| compound | symmetry | system | experiment | functional | refractive index at 589 nm with excitons |
|---|---|---|---|---|---|
| GeClBr | C2/m, No. 12 | - | - | HSE06+BSE | 2.462 |
| GaAl2N3 | P-3m1 | +3.6% shear strain between [0001] and [1-100] | GaAl2N3 (alloy, P63mc): refractive index = 2.176 (film, in the basal plane, prism coupling at 632.8 nm) | HSE06+BSE | 2.500 |
| cadmium cyanamide | C2/m, No. 12 | - | - | HSE06+BSE | 2.150 |
| ordered Sn0.75Ge0.25O2 | P-4m2, No. 115 | - | - | G0W0+BSE | 1.965 |
| ordered ZnSe0.25S0.75 | P-43m, No. 215 | - | - | HSE06+BSE | 2.627 |
| Be2PN3 | Cmc21, No. 36 | uniaxial [001] strain of +0.75% | - | HSE06+BSE | 2.184 |
| SrB2SiS6 | P1, No. 1 | at the lattice parameters of BaB2SiS6 | - | G0W0+BSE | 2.432 |
| silver aluminum sulfide | R-3m, No. 166 | under biaxial strain of +2% in the (0001) plane | unstrained AgAlS2 (chalcopyrite, I-42d): refractive index = 2.3 | HSE06+BSE | 2.861 |